Computed values

| Crystal | Space group | System | Functional | Result | experimental value |
|---|---|---|---|---|---|
| CdPbSi2O7 | C2 | - | DFT-PBE | crystal density 5.633 g/cc; avg. NN distance r<sub>NN</sub> 1.746 Å; unit cell dimension a 6.939 Å; lattice parameter b 8.885 Å; cell length c 4.778 Å; conventional-cell β 102.5 deg | - |
| MnPtAs | F-43m, No. 216 | - | DFT-PBEsol | crystal density 10.38 g/cc; avg. NN distance r<sub>NN</sub> 2.565 Å; unit cell dimension a 5.924 Å; average distance from the As site to its 4 nearest neighbors 2.565 Å | - |
| B1 zirconium carbide | - | - | DFT (LDA) | crystal density 6.828 g/cc; avg. NN distance r<sub>NN</sub> 2.324 Å; unit cell dimension a 4.648 Å; average distance from the Zr site to its 6 nearest neighbors 2.324 Å | density 6730 kg/m³, a = 4.686 Å (NaCl type (B1)) |
| Cu2SnWO6 | R-3 | - | DFT-r2SCAN | crystal density 7.939 g/cc; avg. NN distance r<sub>NN</sub> 1.965 Å; unit cell dimension a 5.226 Å; cell length c 13.95 Å; d<sub>avg</sub> (Cu site to first-shell neighbours) 2.254 Å | - |
| RuCoPtSi<sub>6</sub> | P3m1, No. 156 | - | DFT-PBE | crystal density 6.557 g/cc; avg. NN distance r<sub>NN</sub> 2.365 Å; unit cell dimension a 3.851 Å; cell length c 10.32 Å; average distance from the Pt site to its 8 nearest neighbors 2.523 Å | - |
| ordered GaP<sub>0.8</sub>As<sub>0.2</sub> | R3m, No. 160 | - | DFT-PBEsol | crystal density 4.417 g/cc; avg. NN distance r<sub>NN</sub> 2.361 Å; unit cell dimension a 3.875 Å; cell length c 47.47 Å; average distance from the Ga site to its 4 nearest neighbors 2.373 Å | - |
| PdPt3Si4 | Pm | - | DFT-PBE | crystal density 10.91 g/cc; avg. NN distance r<sub>NN</sub> 2.441 Å; unit cell dimension a 5.632 Å; lattice parameter b 3.604 Å; cell length c 6.026 Å; conventional-cell β 90.09 deg | - |
| CoNi<sub>2</sub>Sn<sub>6</sub> | P-3m1, No. 164 | - | DFT-PBE | crystal density 7.983 g/cc; avg. NN distance r<sub>NN</sub> 2.696 Å; unit cell dimension a 4.449 Å; cell length c 10.78 Å; d<sub>avg</sub> (Sn site to first-shell neighbours) 2.848 Å | - |
| ZrHfCN | P4/mmm | - | DFT-PBEsol | crystal density 10.22 g/cc; avg. NN distance r<sub>NN</sub> 2.290 Å; unit cell dimension a 3.238 Å; cell length c 4.584 Å; average distance from the Zr site to its 6 nearest neighbors 2.290 Å | - |
| molybdenum diarsenide | C2/m, No. 12 | - | DFT-PBE | crystal density 7.902 g/cc; avg. NN distance r<sub>NN</sub> 2.565 Å; unit cell dimension a 9.149 Å; lattice parameter b 3.330 Å; cell length c 7.769 Å; conventional-cell β 119.2 deg | a = 9.064, c = 7.718 Å (monoclinic, single crystal, X-ray diffraction, on the paper's own axes) |
| Pb<sub>2</sub>TaSnO<sub>6</sub> | P4/mmm, No. 123 | - | DFT-PBE | crystal density 9.437 g/cc; avg. NN distance r<sub>NN</sub> 2.203 Å; unit cell dimension a 4.133 Å; cell length c 8.345 Å; average distance from the Pb site to its 12 nearest neighbors 2.934 Å | - |
| ZnMn<sub>2</sub>Te<sub>4</sub> | Fd-3m, No. 227 | +0.8% isotropic strain within the (110) plane | DFT-PBE | crystal density 5.950 g/cc; avg. NN distance r<sub>NN</sub> 2.705 Å; smallest first-neighbour distance of manganese 2.777 Å; longest Mn bond length in the first coordination shell 2.788 Å; ε<sub>zz</sub> (z normal to the (110) plane) -0.725 % | - |